Simulation summary

Calculations on Ga$_5$ScN$_6$ (R3) (on the lattice of Ga5AlN6) with hybrid DFT (HSE06) yield a calculated smallest valence-to-conduction band gap at the same k-point of 3.937 eV.
With DFT (PBEsol), we obtain for Pb2ZrGeN4 (Cm) a calculated smallest valence-to-conduction band gap at the same k-point of 2.270 eV.
With DFT (r2SCAN), we obtain for Sn2GeSi3N8 (Pm) (-2.4% uniaxial strain along [001]) a calculated smallest valence-to-conduction band gap at the same k-point of 2.213 eV.
With PBE0@PBE, we obtain for RbYCdN2 (P222) (-2.4% biaxial strain in the (100) plane) a calculated smallest valence-to-conduction band gap at the same k-point of 1.979 eV.
With HSE06@PBE, we obtain for xenotime YPO$_4$ (I4$_1$/amd) a calculated smallest valence-to-conduction band gap at the same k-point of 8.116 eV. As measured, it has an optical gap of 8.55 eV (powder, 7 K, exciton peak in VUV luminescence excitation spectrum).
With PBEsol+U, we obtain for ordered Hf$_{0.5}$Zr$_{0.5}$SiO$_4$ (P2) a calculated smallest valence-to-conduction band gap at the same k-point of 3.845 eV.
Calculations on ZrO2 (P42/nmc) (+2.4% uniaxial strain along [110]) with hybrid DFT (HSE06) yield a calculated smallest valence-to-conduction band gap at the same k-point of 5.611 eV. Experimentally, ZrO2 (tetragonal, P42/nmc) has a smallest direct gap of 5.87 eV (film, nanostructure, 5 nm layers in Al2O3 nanolaminate, Al2O3 absorption subtracted, optical transmission and reflection).
With GW (G0W0@PBE), we obtain for ZnSiO$_3$ (R32) a calculated smallest valence-to-conduction band gap at the same k-point of 5.606 eV.